| formula | symmetry | system | measured | functional | calculated band gap [eV] |
|---|---|---|---|---|---|
| Pb$_{4}$SbAsBr$_{2}$ | I-4m2, no. 119 | +1.5% biaxial strain in the (001) plane | - | rev-vdW-DF2 | 0.0 |
| Hg$_{7}$S$_{2}$Te$_{5}$ | R3m, no. 160 | at 2 GPa | - | HSE | 0.0 |
| Sc$_{5}$FeTe$_{4}$ | I4/m, no. 87 | at 0.5 GPa | - | BEEF-vdW | 0.0 |
| CaPb$_{4}$Te$_{2}$Se$_{3}$ | Cm, no. 8 | - | - | MGGAC | 1.5 |
| Ag$_{3}$InGa$_{2}$Se$_{6}$ | I-4, no. 82 | - | - | MN15 | 2.3 |
| Al8PAs4Sb3 | R3m | - | - | HSE | 1.1 |
| PtAgNi$_{2}$Al$_{4}$ | Amm2, no. 38 | - | - | r²SCAN | 0.0 |
| MnPtNi2 | P4/mmm | - | - | v2-sregTM | 0.0 |
| ordered InSb$_{0.5}$As$_{0.5}$ | P-4m2, no. 115 | - | InSb0.5As0.5 (alloy, zinc blende, F-43m): band gap 0.11 eV (film, 5 K, magneto-infrared transmission) | LDA | 0.0 |
| Mg$_{2}$Sc$_{6}$O | Fm-3m, no. 225 | -4.5% biaxial strain in the (110) plane, other dimensions held | - | HSE12s | 0.0 |
| Hf2Ti2IrCu | P4/mmm | -1.2% biaxial strain in the (001) plane | - | HSE | 0.0 |
| Ba2SnTe3 | C2/c | +1.5% biaxial strain in the (001) plane, other dimensions held | - | GGA-PBEsol | 1.6 |
| InTiPt$_{6}$ | P4/mmm, no. 123 | - | - | LDA | 0.0 |
| Cu$_{2}$Al$_{2}$Se$_{2}$TeS | P1, no. 1 | - | - | SCAN | 1.4 |
| AuIn2Bi | R3m | - | - | LDA | 0.0 |
| Cs2InBiI6 | Fm-3m | +3% biaxial strain in the (111) plane, other dimensions held | - | GGA-PBEsol | 0.4 |
| pyrochlore Sc2Si2O7 | Fd-3m | +6.75% shear strain between [001] and [110] | - | HSE03 | 5.1 |
| Pt$_{5}$NiSnSi$_{2}$ | I-4m2, no. 119 | on the lattice of Pt5NiGeSi2 | - | r²SCAN | 0.0 |
| NbCo3 | Fm-3m | on the lattice of NbCu3 | - | WC | 0.0 |
| GaAlSTeSe | P1 | - | - | HSE | 3.1 |
| Mo$_{2}$Cr$_{3}$C$_{2}$ | C2/m, no. 12 | +1.2% uniaxial strain along [100] | - | GGA-PBEsol | 0.0 |
| Pd$_{6}$Au$_{5}$Ag | P2/m, no. 10 | - | - | GGA-PBEsol | 0.0 |
| HgCd3S3Te | P3m1 | on the lattice of HgMg3S3Te | - | HSE | 0.3 |
| calcium disulfide | Pa-3, no. 205 | - | - | HSE06+D3(BJ) | 3.8 |
| Mg4ZnS5 | R-3m | on the lattice of Mg4ZnSe5 | - | HSE | 2.6 |
| InAl3N4 | R3m | - | - | DD-RSH-CAM | 3.0 |
| CaMgNiGa$_{2}$ | P4/mmm, no. 123 | at 6 GPa | - | HSE | 0.0 |
| UNi$_{4}$Zn | F-43m, no. 216 | +2.4% biaxial strain in the (001) plane | - | HSE | 0.0 |
| Mg2Cd3SeSTe3 | C2221 | - | - | r²SCAN | 1.7 |
| Nb$_{4}$Ru$_{5}$Al | P4/mmm, no. 123 | on the lattice of Mo4Ru5Al | - | r²SCAN | 0.0 |
| CsAgF4 | P4/mmm | - | - | LDA | 0.0 |
| Re$_{3}$VS$_{4}$Te$_{4}$ | R3m, no. 160 | on the lattice of Re3SnS4Te4 | - | PBEsol+DMFT | 0.0 |